{"formula": "CaVSi2O6", "sg": "C2/c", "xc": "r2SCAN+U", "theoretical band gap [eV]": 2.50}
{"formula": "LaAg(CO3)2", "sg": "Pmc21", "xc": "r2SCAN+rVV10", "theoretical band gap [eV]": 2.84}
{"formula": "Y3InO6", "sg": "R-3", "xc": "HSE06 hybrid DFT", "theoretical band gap [eV]": 5.25, "expt.": "Y1.5In0.5O3 (alloy, Ia-3): band gap = 4.7 eV (film, UV-vis transmission)"}
{"formula": "BaMg2Bi2", "sg": "P-3m1", "xc": "r2SCANh", "theoretical band gap [eV]": 1.42}
{"formula": "AgAuCd2", "sg": "Fm-3m", "xc": "r2SCAN meta-GGA", "theoretical band gap [eV]": 0.00}
{"formula": "CaBi4O9", "sg": "P2/c", "xc": "HSE06 hybrid DFT", "theoretical band gap [eV]": 2.17}
{"formula": "CaCdSiSe4", "sg": "Ama2", "xc": "HSE06 hybrid DFT", "theoretical band gap [eV]": 2.80}
{"formula": "AgIn2AsSe2", "sg": "I-4m2", "xc": "HSE06 with spin-orbit coupling", "theoretical band gap [eV]": 0.45}
{"formula": "Ca4AlTi3Si4O19F", "sg": "P-1", "xc": "r2SCAN meta-GGA", "theoretical band gap [eV]": 3.54}
{"formula": "AgSn11O24", "sg": "P2/m", "xc": "HSE06 hybrid DFT", "theoretical band gap [eV]": 1.05}
{"formula": "K4ZnAs2", "sg": "R-3m", "xc": "r2SCAN meta-GGA", "theoretical band gap [eV]": 1.13}
{"formula": "kesterite Cu2ZnSnS4", "xc": "HSE06 hybrid DFT", "theoretical band gap [eV]": 1.43}
{"formula": "Cs8Cd7In8ReF48", "sg": "Cm", "xc": "HSE06 hybrid DFT", "theoretical band gap [eV]": 0.00}
{"formula": "ordered Mg0.25Cd0.75S", "sg": "P-43m", "xc": "HSE06 hybrid DFT", "theoretical band gap [eV]": 2.66}
{"formula": "BiSb3O4Br4", "sg": "Amm2", "xc": "HSE06 hybrid DFT", "theoretical band gap [eV]": 2.41}
{"formula": "Y3BiS6", "sg": "P2_1/m", "xc": "DD-RSH-CAM with spin-orbit coupling", "theoretical band gap [eV]": 2.36}
{"formula": "CoIn8Ga7Sb16", "sg": "I-42m", "xc": "HSE06 hybrid DFT", "theoretical band gap [eV]": 0.00}
{"formula": "PuCu5Al7", "sg": "Imm2", "xc": "r2SCAN meta-GGA", "theoretical band gap [eV]": 0.00}
{"formula": "Cd3(BO3)2", "sg": "P-1", "xc": "HSE06 hybrid DFT", "theoretical band gap [eV]": 3.39}
{"formula": "Zn2GeTe4", "sg": "I-4", "xc": "HSE06 hybrid DFT", "theoretical band gap [eV]": 1.14}
{"formula": "chalcostibite-type CuSbSe2", "xc": "DD-r2SCANH with spin-orbit coupling", "theoretical band gap [eV]": 1.01, "expt.": "band gap = 1.09 eV"}
{"formula": "Ca2V2O7", "sg": "P-1", "xc": "HSEsol", "theoretical band gap [eV]": 4.70, "expt.": "band gap = 2.67 eV (powder, UV-visible absorption edge)"}
{"formula": "wurtz-stannite Li2CdSnS4", "xc": "HSE06 hybrid DFT", "theoretical band gap [eV]": 3.10, "expt.": "band gap = 3.26 eV (powder, diffuse reflectance)"}
{"formula": "LuInO3", "sg": "P6_3cm", "xc": "HSE06 hybrid DFT", "theoretical band gap [eV]": 3.34}
{"formula": "Hf7Cu10", "sg": "Cmce", "xc": "r2SCAN meta-GGA", "theoretical band gap [eV]": 0.00}
{"formula": "Gd7LuMo12O48", "sg": "Cm", "xc": "HSE06 hybrid DFT", "theoretical band gap [eV]": 5.03}
{"formula": "SrGeO3", "sg": "Pm-3m", "xc": "evGW0", "theoretical band gap [eV]": 2.83, "expt.": "band gap = 2.8 eV (cubic perovskite)"}
{"formula": "YCI", "sg": "C2/m", "xc": "r2SCAN+rVV10", "theoretical band gap [eV]": 0.00, "expt.": "band gap = 0 eV (a metal, no gap)"}
{"formula": "AgNO3", "sg": "R3c", "xc": "HSE06 hybrid DFT", "theoretical band gap [eV]": 3.58}
{"formula": "Bi2MnTe4", "sg": "R-3m", "xc": "HSE06 hybrid DFT", "theoretical band gap [eV]": 1.13, "expt.": "band gap = 0.17 eV (single crystal, 30 K, infrared interband onset)"}
{"formula": "hcp Tm", "sg": "P63/mmc", "case": "no spin", "xc": "r2SCAN+D4", "remark": "4f levels left out", "theoretical band gap [eV]": 0.00, "expt.": "Tm (P63/mmc): band gap = 0 eV (a metal, no gap)"}
{"formula": "Mg8In8OSe16S3", "sg": "P-3m1", "xc": "HSE06+D3", "theoretical band gap [eV]": 1.59}